{"compound": "HfPtTe4", "space_group": "P2/m", "system": "at 1 GPa", "method": "r²SCAN+D3(BJ)", "volume [Å³ per atom]": 28.0}
{"compound": "HfZrTi2O8", "space_group": "Pm", "method": "MACE-MPA-0+D3(BJ) (machine-learned potential)", "volume [Å³ per atom]": 19.2}
{"compound": "BaPbNb2O6", "space_group": "Fm-3m", "method": "WC", "density of states within about 0.2 eV of the Fermi level [states/eV per atom]": 0.318}
{"compound": "Ge2Si", "space_group": "P3m1", "method": "DFT (LDA)", "calculated smallest direct gap [eV]": 0.410}
{"compound": "L12 PdAu3", "space_group": "Pm-3m", "method": "RPBE", "bulk modulus [GPa]": 119}
{"compound": "Hf2CoPt3Si4", "space_group": "P-4m2", "method": "DFT (LDA)", "density of states within about 0.2 eV of the Fermi level [states/eV per atom]": 0.634, "spin polarisation near the Fermi level [%]": 2.00, "largest spin moment on one atom [μB]": 0.222}
{"compound": "TiZr2S6", "system": "atomically thin sheet, -2.4% in-plane uniaxial strain perpendicular to the shortest lattice vector", "method": "PET-OMAD-S (machine-learned potential)", "energy relative to the unstrained cell [meV/atom]": 4.766, "uniaxial stress, positive in tension [N/m]": -1.767}
{"compound": "HfZrS4", "system": "atomically thin sheet, +2% in-plane uniaxial strain perpendicular to the shortest lattice vector", "method": "DFT (PBE)", "remark": "doubtful", "mean electron effective mass [electron masses]": 0.46}
{"compound": "matlockite (PbFCl)", "space_group": "P4/nmm", "system": "under biaxial strain of -3% in the (100) plane, other dimensions fixed", "experiment": "unstrained PbFCl (P4/nmm): band gap 5.2 eV (single crystal, reflection spectroscopy)", "method": "RPBE", "calculated smallest direct gap [eV]": 3.728}
{"compound": "ilmenite NaSbO3", "space_group": "R-3", "experiment": "band gap 3.6 eV (ilmenite)", "method": "HSE06@PBE", "calculated smallest direct gap [eV]": 4.698}
{"compound": "Mg6SSe5", "space_group": "R3", "method": "SevenNet-l3i5 (machine-learned potential)", "volume [Å³ per atom]": 26.3}
{"compound": "MoS2 (molybdenum disulphide)", "system": "atomically thin sheet, in the MoSe2 lattice", "method": "hybrid DFT (HSE06)", "electron affinity [eV]": 4.91}
{"compound": "Ru2Co2NiSi10", "space_group": "R3m", "method": "DFT (r2SCAN)", "calculated band gap [eV]": 0.00}
{"compound": "In5ScN6", "space_group": "Pmm2", "method": "DFT (PBE)", "density [g/cm³]": 6.152, "mean distance to the nearest neighbour [Å]": 2.158, "lattice constant a [Å]": 3.556, "lattice constant b [Å]": 10.65, "lattice constant c [Å]": 5.012, "mean distance from the Sc site to its 4 nearest neighbours [Å]": 2.114}
{"compound": "InGaAlAs3", "space_group": "Cm", "method": "DFT (PBEsol)", "density [g/cm³]": 4.935, "mean distance to the nearest neighbour [Å]": 2.480, "lattice constant a [Å]": 13.61, "lattice constant b [Å]": 4.105, "lattice constant c [Å]": 5.810, "β of the conventional cell [°]": 115.2}
{"compound": "GaHf2NbO8", "space_group": "I-4", "method": "TPSS", "remark": "doubtful: it includes the strain energy of another functional's geometry", "formation energy [eV per atom]": -2.92}